DFT results

With DFT (r2SCAN), we obtain for orthorhombic AgLuBaSe3 (Cmcm, No. 63) a CBM effective mass of 0.60 m_e.
With r²SCAN+D4, we obtain for monoclinic AuNa4IBrCl (P2/m, No. 10) an ε(0) of 7.0.
Calculations on orthorhombic ordered Rb0.5Na0.5HI2 (I222, No. 23) with HISS yield a lowest Γ-point phonon frequency excluding acoustic modes (imaginary reported as negative) of -139.1 cm^-1.
With PET-OMAD-S (machine-learned potential), we obtain for LaZnAl2Si (Fmm2) a cell volume per atom of 18.7 Å^3/atom.
With DFT-PBEsol, we obtain for Zr3Cu2 (I4/mmm) a lowest Γ-point phonon frequency excluding acoustic modes (imaginary reported as negative) of 106.0 cm^-1.
Calculations on orthorhombic Sb4GaP4As (Imm2, No. 44) with DFT-PBEsol yield a cell volume per atom of 25.9 Å^3/atom.
With hybrid DFT (HSE06), we obtain for ScZrTaO6 (P42nm) (+1.2% biaxial strain in the (001) plane) a lowest Γ-point phonon frequency excluding acoustic modes (imaginary reported as negative) of 63.63 cm^-1.
Calculations on orthorhombic ordered AlP0.5Sb0.5 (Pmc2_1, No. 26) (at 6 GPa) with PET-MAD-S 1.6 (machine-learned potential) yield an average κ_L at 300 K of 26.96 W/(m K) and a mean κ_lat of the monoisotopic crystal at T = 300 K of 27.37 W/(m K).
Calculations on Nb4V2Mo3 (P-3m1) with DFT-PBEsol yield an elastic constant C33 of 298.2 GPa, an elastic constant C44 of 74.88 GPa, a ν_H of 0.389, a polycrystalline longitudinal sound velocity of 5.649 km/s, a transverse sound velocity v_t of the polycrystalline aggregate of 2.412 km/s and an elastic-constant Debye temperature T_D of 324.0 K.
With DFT-PBEsol, we obtain for monoclinic InLaSe3 (P2_1/m, No. 11) a transverse sound velocity v_t of the polycrystalline aggregate of 1.442 km/s and an elastic-constant Debye temperature T_D of 158.1 K.
Calculations on tetragonal AgLi3Y2Ba2 (I4mm, No. 107) with WC (remark: doubtful: it includes the strain energy of another functional's geometry) yield a mixing energy relative to BaYAg2 and BaYLi2 in the P4/mmm structure of -15.74 meV per atom.
Calculations on tetragonal BeCdZnMgSe4 (I-4, No. 82) with GW (G0W0 from r²SCAN) yield a calculated E_g (direct) of 3.265 eV.
With SevenNet-0 (machine-learned potential), we obtain for tetragonal ordered Ta0.5Nb0.5Ru2Pt (I4/mmm, No. 139) a cell volume per atom of 15.2 Å^3/atom.
Experimentally, V2AlC (MAX phase, P63/mmc) has a band gap of 0 eV (a metal, no gap). Calculations on rhombohedral vanadium aluminium carbide (R-3m, No. 166) with hybrid DFT (HSE06) yield a calculated band gap of 0.00 eV.
With DFT (r2SCAN), we obtain for rhombohedral W2RuN3 (R32, No. 155) a calculated band gap of 0.00 eV.
Calculations on rhombohedral TiPbSc2O6 (R3, No. 146) with DFT-PBEsol yield an ε(0) of 31.2.
With hybrid DFT (HSE06), we obtain for CrSnO2 (P63/mmc) a cell volume per atom of 13.2 Å^3/atom.
Calculations on trigonal LiKGeF6 (P312, No. 149) with r²SCAN+D3(BJ)-ATM yield an E_f of -3.00 eV atom⁻¹.
With DFT (r2SCAN), we obtain for tetragonal CuRh (P4mm, No. 99) (on the lattice of PtCu) a ρ × λ parallel to the c axis of 11.65 10⁻¹⁶ Ω m².
Calculations on tetragonal CuPdAsS (P4/nmm, No. 129) with hybrid DFT (HSE06) (remark: without LO-TO splitting) yield a top zone-centre optical mode of 323 cm^-1.
With hybrid DFT (HSE06), we obtain for CsKLi2ZrTe4 (P2) a calculated band gap of 2.47 eV.
Calculations on rhombohedral ordered InP0.4As0.2Sb0.4 (R3m, No. 160) with DFT (LDA) (remark: doubtful: it includes the strain energy of another functional's geometry) yield an E_f of -0.11 eV atom⁻¹.
Calculations on hexagonal CuYGe (P6_3mc, No. 186) with hybrid DFT (HSE06) yield an electronic DOS in a window of about ±0.2 eV centered on the Fermi energy of 0.124 states/eV per atom, a G_H of 55.68 GPa, a polycrystalline Young's modulus (Hill) of 137.2 GPa, an elastic constant C11 of 198.8 GPa, an elastic constant C12 of 56.68 GPa and an elastic constant C13 of 63.55 GPa.
In experiments on TaBiBa2O6 (R-3), the band gap is 3.2 eV (film, 40 nm, optical absorption). Calculations on monoclinic TaBiBa2O6 (C2/m, No. 12) with hybrid DFT (HSE06) yield a calculated band gap of 3.53 eV.
Calculations on orthorhombic ordered CaMgAu2Al0.5Ga0.5 (C222, No. 21) (-3% biaxial strain in the (010) plane) with DFT-PBEsol yield a lowest Γ-point phonon frequency excluding acoustic modes (imaginary reported as negative) of 29.45 cm^-1.
With DFT (LDA), we obtain for trigonal stannous selenide (P3m1, No. 156) (+2.4% biaxial strain in the (0001) plane, other dimensions held) (remark: doubtful: it relaxed to a cell whose proportions differ from the given one's by over 8%) an electronic DOS in a window of about ±0.2 eV centered on the Fermi energy of 0.096 states/eV per atom, a total energy per atom referenced to zero strain of 6.622 meV per atom and a direction-averaged in-plane stress σ_ip (positive for tension) of 1.512 GPa.
With hybrid DFT (HSE06), we obtain for Ca3SSe2 (Immm) a calculated E_g (direct) of 3.781 eV.
With MGGAC, we obtain for orthorhombic ordered In0.5Al0.5P0.5Sb0.5 (Pmc2_1, No. 26) a hole effective mass m_h* harmonically averaged over directions of 0.312 m_e.
With PET-OMat-S (machine-learned potential), we obtain for monoclinic Hg4Mg2SeS5 (Cm, No. 8) an E_f of -0.54 eV atom⁻¹.
With vdW-DF3-opt1, we obtain for tetragonal AlMoV4 (P4/mmm, No. 123) a calculated band gap of 0.00 eV.
With HSEsol, we obtain for tetragonal ZnPt2ScLa (I-4m2, No. 119) (+3% biaxial strain in the (001) plane) a lowest Γ-point phonon frequency excluding acoustic modes (imaginary reported as negative) of 68.76 cm^-1.
Calculations on Ni3ZnSi2 (P6/mmm) with DFT-PBEsol (remark: without LO-TO splitting) yield a top zone-centre optical mode of 433 cm^-1.